{"compound": "ScAlCO", "space_group": "P63mc", "method": "DFT-r2SCAN", "atomic volume [A^3/atom]": 11.6, "expt.": "ScAlCO (R-3m): volume = 11.55 Å³/atom (293 K, diffraction)"}
{"compound": "cubic W5Ta3", "space_group": "Im-3m, no. 229", "method": "DFT-r2SCAN", "atomic volume [A^3/atom]": 16.5}
{"compound": "SnGeO4", "space_group": "I41md", "method": "DFT-r2SCAN", "volumetric mass density [g/cm^3]": 6.58, "energy above the convex hull of competing phases [meV atom⁻¹]": 48, "cohesive energy [eV per atom]": 4.84}
{"compound": "triclinic TiBa4N4", "space_group": "P-1, no. 2", "method": "DFT-HSE06", "theoretical minimum direct energy gap [eV]": 1.68, "theoretical SOC-corrected band gap [eV]": 1.65}
{"compound": "BiSb15Br48", "space_group": "Cm", "system": "(20-1) surface", "method": "r2SCAN+rVV10", "surface energy [J/m^2]": 0.14}
{"compound": "tetragonal Ni4LuP2", "space_group": "P4_2/mnm, no. 136", "system": "H_i", "method": "DFT-r2SCAN", "interstitial hydrogen binding energy [eV]": -0.21, "volume change on inserting one H atom [Å^3]": 3.9, "total magnetic moment of the cell with one extra H atom relative to the pristine cell [Bohr magnetons]": 0.00}
{"compound": "hexagonal WB4 (tungsten tetraboride)", "space_group": "P6_3/mmc, no. 194", "system": "(20-21) face", "method": "DFT-r2SCAN", "vacuum work function [eV]": 5.25}
{"compound": "orthorhombic Cu2GeTeS2", "space_group": "Imm2, no. 44", "method": "DFT-r2SCAN", "theoretical Eg [eV]": 0.34}
{"compound": "triclinic ordered InTe0.5S2.5", "space_group": "P1, no. 1", "method": "an optimally tuned hybrid (PBE-based, with a spin-orbit correction)", "min. direct gap minus Eg (optimally tuned hybrid DFT) [eV]": 0.19}
{"compound": "BeCN2", "space_group": "I-4m2", "system": "interstitial Li", "method": "r2SCAN, against HSE06's band edges", "donor depth below Ec [eV]": 1.67, "acceptor level above the VBM [eV]": 3.34, "ionisation energy of the defect's deepest level with respect to the closer band edge [eV]": 1.67}
{"compound": "6H-perovskite Ru2CeBa3O9", "method": "DFT-r2SCAN", "ΔEf [eV per atom]": -2.52}
{"compound": "rhombohedral Al4Hf2C5", "space_group": "R-3m, no. 166", "system": "P_i", "method": "DFT-r2SCAN", "remark": "with the framework broken", "interstitial phosphorus binding energy [eV]": -1.04}